First-principles data

GGA-PBEsol predicts that ordered Mg$_{0.5}$Zn$_{0.5}$O [#156] has an a-axis length of 3.265 angstrom, a lattice parameter c of 5.124 angstrom, a density of 4.271 g/cc, a mean nearest-neighbor separation of 1.971 angstrom and an average distance between Mg and its 4 nearest neighbours of 1.971 angstrom. GGA-PBE predicts that thortveitite-type In$_2$Ge$_2$O$_7$ has an a-axis length of 6.765 angstrom, a b of 8.972 angstrom, a lattice parameter c of 5.009 angstrom, a density of 5.448 g/cc, a mean nearest-neighbor separation of 1.838 angstrom and a conventional unit-cell parameter β of 102.5 degrees. Measurements on In2Ge2O7 (C2/m) find a = 6.647, b = 8.773, c = 4.918 Å (300 K, X-ray diffraction, on the paper's own axes). GGA-PBEsol predicts that an arsenic atom occupying a silicon lattice site (site 5 of 5) in ordered Ge$_{0.375}$Si$_{0.625}$ [#160] (x_As = 5%) has an a-axis length of 3.908 angstrom, a lattice parameter c of 38.16 angstrom, a ⟨d⟩ from the doped site to its 4 NNs of 2.468 angstrom and a relative change in volume per atom of 0.375 %. GGA-PBE predicts that a zirconium atom occupying a hafnium lattice site in Hf$_2$TiN$_3$ [#139] (substituted fraction x = 1/10) has an a-axis length of 3.157 angstrom, a lattice parameter c of 13.43 angstrom, a ⟨d⟩ from the doped site to its 6 NNs of 2.265 angstrom and a relative change in volume per atom of 0.296 %.